How well do first-principles methods describe Ba4MnGa2S6F4 (Cmce)?

Volume. Calculations give 21.83 Å³/atom with r²SCAN. In the lab it is 21.83 Å³/atom (293 K, diffraction).